At the rev-vdW-DF2 level, joséite-B (Bi4Te2S) shows a volume of 32.3 Å³/atom.
According to rev-vdW-DF2, PbSe (No. 63) has a volume of 28.8 Å³/atom. When PbSe (Fm-3m) is measured, the volume is 28.67 Å³/atom (298 K, diffraction).
According to optB86b-vdW, HgBr2 (Cmc21) has a volume of 31.9 Å³/atom. As measured, it has a volume of 32.73 Å³/atom (diffraction).
According to PBE, MoTc2Si (No. 225) has a volume of 14.1 Å³/atom.
According to r2SCAN, KNa2BP2 (No. 139) has a volume of 25.7 Å³/atom.
At the r2SCAN level, GeSiHI (No. 156) shows a volume of 25.2 Å³/atom.
At the r2SCAN level, NaAgBr2 (No. 123) shows a volume of 25.0 Å³/atom.
According to HSE06, Ca3SnO (No. 194) has a volume of 23.3 Å³/atom. When Ca3SnO (Pm-3m) is measured, the volume is 22.59 Å³/atom (diffraction).
According to r2SCAN, ThPd2Tl (No. 225) has a volume of 21.4 Å³/atom.
According to r2SCAN, NaZrReH6 (No. 160) has a volume of 9.1 Å³/atom.
At the PBE level, NaPtIn (No. 189) shows a volume of 21.8 Å³/atom.
According to r2SCAN, CsLuMgS3 (No. 63) has a volume of 27.7 Å³/atom.
According to r2SCAN, NaOs3O9 (P4/mmm) has a volume of 12.3 Å³/atom.
At the r2SCAN level, LiY2Zn2 (No. 127) shows a volume of 23.2 Å³/atom.
According to r2SCAN, Ti6OsGe (Pm-3) has a volume of 15.9 Å³/atom.
According to HSE06, cubic antiperovskite Rb3AuO has a volume of 34.3 Å³/atom. Experiment gives it a volume of 33.29 Å³/atom (diffraction).
According to r2SCAN, MgBeS2 (No. 122) has a volume of 18.1 Å³/atom.
At the r2SCAN level, Sr2CdMoO6 (No. 12) shows a volume of 13.6 Å³/atom.
According to r2SCAN, K2PbP4O12 (No. 82) has a volume of 14.9 Å³/atom.
According to r2SCAN, rocksalt NaBr has a volume of 26.3 Å³/atom. Experimentally, NaBr (Fm-3m) has a volume of 26.64 Å³/atom (diffraction).
According to vdW-DF-cx, HgCdI4 (No. 50) has a volume of 39.9 Å³/atom.
According to r2SCAN+rVV10, SrTa4O11 (No. 182) has a volume of 13.0 Å³/atom. Experiment gives it a volume of 13.05 Å³/atom (295 K, diffraction).
According to HSE06, KBaInSb2 (No. 46) has a volume of 39.0 Å³/atom.
According to r2SCAN+rVV10, CsPd2Br6Cl3 (No. 187) has a volume of 36.2 Å³/atom.